DFT-LDA run on Sr2Cu2ZnO2Se2 (space group I4/mmm) finished: calculated band gap = 0.8 eV; vs lab value: band gap 2.2 eV
DFT-LDA run on Ac2NOCl (space group P3m1, No. 156) finished: calculated band gap = 1.6 eV
r2SCAN meta-GGA run on TlRbS (space group R3m, No. 160) finished: calculated band gap = 1.8 eV
vdW-DF3-opt2 run on CuPd2Hf (space group I4/mmm, No. 139) finished: calculated band gap = 0.0 eV
GW (G₀W₀@r2SCAN) run on Sn2SiGeSe6 (space group P21) finished: calculated band gap = 1.8 eV
HSE06 hybrid DFT run on MgSr5Se5S (space group Cm, No. 8) finished: calculated band gap = 3.2 eV
HISS+SOC run on Co2Mo (space group Cmcm, No. 63), under 20 GPa pressure finished: calculated band gap = 0.0 eV
HSE06 hybrid DFT run on BiLi4RbCsSb (space group Pmm2, No. 25) finished: calculated band gap = 1.0 eV
HSE03 run on Bi4S5Te (space group C2/m) finished: calculated band gap = 0.9 eV
HSE06 hybrid DFT run on Nb2CSi (space group P63/mmc, No. 194) finished: calculated band gap = 0.0 eV
HSE06+D3(BJ) run on GeSn2S6 (space group R-3, No. 148) finished: calculated band gap = 2.0 eV
rVV10 run on HfSSe (space group P3m1, No. 156) finished: calculated band gap = 0.3 eV
DFT-LDA run on Li2Ca2SeTeF2 (space group P4mm, No. 99) finished: calculated band gap = 2.0 eV
HSE03 run on ZnPb3STe2Se (space group Pm, No. 6) finished: calculated band gap = 1.1 eV
evGW@r2SCAN run on TlTaF6 (space group R-3m) finished: calculated band gap = 10.1 eV
r2SCAN meta-GGA run on Au3CuCl4 (space group I-42m) finished: calculated band gap = 0.0 eV